Calculated properties

| Crystal | Symmetry | System | Method | Remark | Result | experiment |
|---|---|---|---|---|---|---|
| rock salt lead(II) telluride | Fm3̄m, no. 225 | +1.6% equibiaxial strain in (111) | GW (G0W0 from PBE) | - | calculated smallest direct gap 0.882 eV | unstrained PbTe (rocksalt, Fm-3m): smallest direct gap = 0.32 eV (300 K, direct) |
| Au3 Bi4 Cu1 | P2/m, no. 10 | - | LDA | - | density of states within about 0.2 eV of the Fermi level 0.406 states/eV per atom | - |
| Be1 Hg2 Mg2 Te5 | R3m, no. 160 | - | PET-OMAD-S (machine-learned potential) | - | volume 31.6 Å³ per atom | - |
| Ga1 Mg10 Tl1 | C2, no. 5 | - | PBE | - | energy of formation -0.03 eV per atom | - |
| Ag2 Ge1 Ni1 Te4 | I4̄2m, no. 121 | - | PET-OMat-S (machine-learned potential) | - | volume 24.8 Å³ per atom | - |
| hexagonal tungsten(VI) oxide | P6/mmm, no. 191 | - | PBE | - | energy of formation -2.09 eV per atom | WO3 (P21/c): formation enthalpy = -201.45 kcal/mol, or -2.1839 eV/atom (298 K, yellow form) |
| Ag1 Bi1 In1 | Imm2, no. 44 | [010] axis strained uniaxially by -1% | r2SCAN | - | density of states within about 0.2 eV of the Fermi level 0.421 states/eV per atom; mean Fermi velocity 9.696 10⁵ m/s; uniaxial stress, positive in tension -0.240 GPa | - |
| Li1 Na5 S6 | Amm2, no. 38 | +2.4% equibiaxial strain in (010) | WC | - | mean electron mass 0.36 electron masses | - |
| Ru2Ir | P-3m1 | - | PBE | doubtful | Drude plasma energy (along c) 7.515 eV | - |
| Al1 N5 Sc4 | C2/m, no. 12 | - | SevenNet-l3i5+D3(BJ) (machine-learned potential) | - | lowest optical phonon at the zone centre (negative if imaginary) 172.0 cm⁻¹ | - |
| Ta4Nb3C7 | R3m | - | PBEsol | - | lattice constant a 3.144 Å; lattice constant c 53.90 Å; density 11.73 g/cm³; mean distance to the nearest neighbour 2.218 Å; shortest distance from Ta to its first shell of neighbours 2.212 Å; longest distance from Ta to its first shell of neighbours 2.225 Å | - |
| O6 Si2 Sn1 | C222, no. 21 | same cell size and shape as GeSi₂O₆ | PBEsol | doubtful | hole mass (harmonic mean over directions) 2.113 m_e | - |
| Mg2 O5 Zn3 | Imm2, no. 44 | [100] axis strained uniaxially by -1% | rigid-ion Morse (force field) | - | energy relative to the unstrained cell 0.352 meV/atom; uniaxial stress, positive in tension -0.965 GPa | - |
| Al4 Co1 La1 | Pmma, no. 51 | - | MACE-MPA-0 (machine-learned potential) | - | volume 18.2 Å³ per atom | volume = 18.40 Å³/atom (diffraction) |
| Al1 Ga1 Sb2 | P4̄m2, no. 115 | - | PBE | - | bulk modulus 48 GPa | - |
| Ag3 La1 Mn2 | P6/mmm, no. 191 | - | WC | - | density of states within about 0.2 eV of the Fermi level 0.817 states/eV per atom; spin polarisation near the Fermi level -41.68 %; largest spin moment on one atom 3.452 μB | - |
| Co1 Fe2 Pt1 | Pmm2, no. 25 | +1.6% equibiaxial strain in (001) | MACE-MPA-0 (machine-learned potential) | - | volume 13.0 Å³ per atom | - |
| Ir1 Mn2 Pd1 | C2/m, no. 12 | +1% equibiaxial strain in (001) | PBEsol | - | volume 13.6 Å³ per atom | - |
| β-tin(IV) nitride | - | [112̄0] axis strained uniaxially by +1.5% | PBE | - | lattice constant c 3.466 Å; density 5.675 g/cm³; mean distance to the nearest neighbour 2.055 Å; shortest distance from N to its first shell of neighbours 2.051 Å; longest distance from N to its first shell of neighbours 2.083 Å; mean transverse strain -0.564 % | unstrained Sn3N4 (γ, spinel, Fd-3m): density = 7.42 g/cm³ |
| Br2 Cs1 F1 Pb1 | P4/mmm, no. 123 | [110] axis strained uniaxially by -1.5% | LDA | - | mean transverse strain 0.611 % | - |
| lithium sulphide | Fm3̄m, no. 225 | same cell size and shape as Li₂Se | PBE | without LO-TO splitting | top optical phonon 301 cm⁻¹ | unstrained Li2S (Fm-3m): highest zone-centre phonon = 373 cm⁻¹ (powder, Raman spectroscopy) |
| Au2CuSn3 | P-3m1 | +1.5% uniaxial strain along [0001], other dimensions held | PBEsol | - | mean distance to the nearest neighbour 2.723 Å; shortest distance from Au to its first shell of neighbours 2.627 Å; longest distance from Au to its first shell of neighbours 2.873 Å | - |
| iridium dioxide | P4₂/mnm, no. 136 | - | MACE-MPA-0 (machine-learned potential) | - | energy relative to the Pa-3 structure -82.02 meV/atom | - |
| Al1 In1 N5 Sc3 | Cm, no. 8 | - | PBEsol | - | mean electron mass 0.50 electron masses | - |